Simulation summary

Tersoff (force field) run on GaAs [P42/mnm], +2.4% biaxial strain in the (001) plane (remark: without LO-TO splitting) finished: highest optical phonon frequency at Γ = 395 cm-1; vs lab value: unstrained GaAs (F-43m): highest zone-centre phonon = 268.2 cm⁻¹ (far-infrared ellipsometry)
HSE06 run on Sr2CN2F2 [P-3m1], +1% uniaxial strain along [1-100] (remark: without LO-TO splitting) finished: highest optical phonon frequency at Γ = 2149 cm-1
MACE-MPA-0 (machine-learned potential) run on CaAg4P2 [Cmmm] (remark: without LO-TO splitting) finished: highest optical phonon frequency at Γ = 358 cm-1
PET-OMAD-S (machine-learned potential) run on clausthalite (PbSe), (110) in-plane biaxial strain of -2.4% (remark: without LO-TO splitting) finished: highest optical phonon frequency at Γ = 80 cm-1; vs lab value: unstrained PbSe (Fm-3m): zone-centre TO phonon = 44 cm⁻¹ (300 K)
rVV10 run on TiMnTe4 [P-3m1], [11-20]–[0001] shear strain: +0.75% (remark: without LO-TO splitting) finished: highest optical phonon frequency at Γ = 258 cm-1
PBEsol run on BeZnS2 [P-4m2] (remark: without LO-TO splitting) finished: highest optical phonon frequency at Γ = 568 cm-1
PET-OMAD-S (machine-learned potential) run on Ta3AlC2 MAX phase, ε_[0001] = +1%, uniaxial (remark: without LO-TO splitting) finished: highest optical phonon frequency at Γ = 653 cm-1
PET-MAD-S 1.6 (machine-learned potential) run on HfVCSi [Pmn2_1] (remark: without LO-TO splitting) finished: highest optical phonon frequency at Γ = 676 cm-1